Computed values

1. L12 ScRh₃: r2SCAN energy of formation -0.7 eV/atom; vs observed: formation enthalpy -207 kJ/mol (give or take 0.015, by direct synthesis calorimetry)
2. HfAuCu in P4/nmm, on the lattice of HfPdCu: optB86b-vdW calculated band gap 0.0 eV
3. GeTi2SiSb2 in P-4m2: WC volume 18 Å³/atom
4. Nb5TaIr2 in P-4m2: PBEsol energy of formation -0.4 eV/atom
5. tetragonal FePd₂Cu in #123, ε = +1.5% along [001], all other strain components zero: HISS (remark: doubtful: it relaxed to a cell whose proportions differ from the given one's by over 8%) calculated band gap 0.0 eV
6. orthorhombic Ba₂MgCd₃Ge₄ in #21: PBEsol bulk modulus 52 GPa
7. rhombohedral Ge₃Sn₆C in #160, under 6 GPa pressure: PET-OMAD-S (machine-learned potential) (remark: without LO-TO splitting) top optical phonon 550 cm-1
8. cubic SrYIr₄ in #216, same cell size and shape as CaYIr₄: r2SCAN mean distance to the nearest neighbour 2.815 Å, mean distance from the Sr site to its 16 nearest neighbours 3.158 Å
9. Pd3Sn in Pmmn: LDA calculated band gap 0.0 eV
10. KRbMg2As2 in P4mm: HSE06 calculated band gap 1.8 eV
11. cubic lithium hexafluoroantimonate (LiSbF₆) in #225: HSE06 calculated band gap 7.6 eV
12. orthorhombic Cu₂SiO₃ in #36: HSE06 calculated smallest direct gap 2.936 eV
13. trigonal NbRuC in #156: PBEsol volume 13 Å³/atom
14. trigonal AuPt₂ in #164: HSE06 calculated band gap 0.0 eV
15. tetragonal Ba₃Sc₂Cu₂O₅S₂ in #139: GW (G₀W₀@HSE06) calculated band gap 3.3 eV; vs observed: band gap 3.27 eV (powder, diffuse reflectance)
16. hexagonal AlRh₆Si₄ in #187: r2SCAN density 8.244 g/cm³, mean distance to the nearest neighbour 2.416 Å, lattice constant a 7.074 Å, lattice constant c 3.517 Å, mean distance from the Al site to its 12 nearest neighbours 2.926 Å
17. Lu3N2 in P-3m1: r2SCAN energy of formation -1.6 eV/atom
18. Au2Al2SeTe3 in P3m1: r2SCAN+rVV10 (remark: doubtful: it relaxed to a cell whose proportions differ from the given one's by over 8%) volume 28 Å³/atom
19. cubic CrAl₄ in #229: HISS volume 18 Å³/atom
20. tetragonal GaAl₅P₆ in #115: PBEsol lowest optical phonon at the zone centre (negative if imaginary) 77.08 cm⁻¹, mean lattice thermal conductivity at 300 K 41.80 W/(m K), lattice thermal conductivity across the c axis at 300 K 47.64 W/(m K), lattice thermal conductivity along the c axis at 300 K 30.12 W/(m K), mean lattice thermal conductivity at 300 K with a single isotope of each element 42.28 W/(m K)
21. trigonal PbSi₂CGe₂ in #156, (112̄0)-plane biaxial strain: +3%: HSE06 energy relative to the unstrained cell 21.65 meV/atom, mean in-plane stress, positive in tension 5.391 GPa
22. tetragonal YScSe₂ in #123: PBEsol energy of formation -1.7 eV/atom
23. rhombohedral RbScTe₂ in #166: r2SCAN volume 34 Å³/atom
24. orthorhombic In₂Te in #63: r2SCAN (remark: without LO-TO splitting) top optical phonon 110 cm-1
25. tetragonal Fr₂PbCl₄ in #139: BLYP+SOC (remark: without LO-TO splitting) top optical phonon 170 cm-1
26. monoclinic CsRb₂TlCl₄ in #10: HSE06 volume 38 Å³/atom
27. Mo2NiB2 in Immm: MACE-MPA-0 (machine-learned potential) volume 10 Å³/atom; vs observed: volume 10.23 Å³/atom (diffraction)
28. orthorhombic Ta₂VCN₂ in #40: HSE06 volume 11 Å³/atom
29. RuO2 in P42/mnm, +0.5% uniaxial strain along [100]: HSE12s density of states within about 0.2 eV of the Fermi level 0.128 states/eV per atom, energy relative to the unstrained cell 0.122 meV/atom, uniaxial stress, positive in tension 0.783 GPa
30. orthorhombic ZrTi₂O in #65: vdW-DF2 density of states within about 0.4 eV of the Fermi level 0.694 states/eV per atom
31. chalcostibite copper antimony disulfide in #62, ε_[001] = -0.5%, uniaxial: HSE06 calculated band gap 1.6 eV; vs observed: CuSbS2 (Pnma): optical gap 1.4 eV (taken as an indirect edge, at an unstated temperature, by diffuse reflectance, on a powder)
32. orthorhombic Cu₂CdPbSe₂Te₂ in #42, under 2 GPa pressure: r2SCAN+rVV10 volume 27 Å³/atom